1. WMo2Si6 (C222), +1% biaxial strain in the (010) plane: PET-OMat-S (machine-learned potential) V/N 13.8 Å3/atom
2. cubic perovskite BaGeO3 (Pm-3m), pressurized to 8 GPa: MACE-MPA-0 (machine-learned potential) V/N 12.0 Å3/atom
3. 4H-SiC (P63mc), (0001) biaxial strain, ε = +4.5%: revPBE V/N 11.6 Å3/atom; vs experimental value: unstrained SiC (27-layer polytype, R3m): volume 10.34 Å³/atom (diffraction)
4. Au2SbAsO8 (C2): DFT-PBE V/N 17.9 Å3/atom
5. Li2CuIn (Fm-3m): DFT-PBE V/N 15.6 Å3/atom
6. CoNiSi4 (P4/mmm), uniaxial strain ∥ [100]: -0.75%: DFT-PBE V/N 13.0 Å3/atom
7. θ-Al2Cu (I4/mcm), +3% biaxial strain in the (001) plane: PET-OMat-S (machine-learned potential) V/N 15.4 Å3/atom; vs experimental value: unstrained Al2Cu (I4/mcm): volume 14.96 Å³/atom (diffraction)
8. AuCu5I6 (P3m1), (11-20) biaxial strain, ε = -1%: MACE-MPA-0 (machine-learned potential) V/N 28.9 Å3/atom
9. PbAl2ZrO6 (Imm2), (010) biaxial strain, ε = -3%: SevenNet-l3i5 (machine-learned potential) V/N 10.6 Å3/atom
10. alpha-NaVO3: SevenNet-0 (machine-learned potential) V/N 15.0 Å3/atom; vs experimental value: NaVO3 (Cc): volume 13.74 Å³/atom (diffraction)
11. PbTi2SiO6 (P4mm): LAK V/N 14.1 Å3/atom
12. In4Al2P5Sb (Pm): PET-OMAD-S (machine-learned potential) V/N 24.9 Å3/atom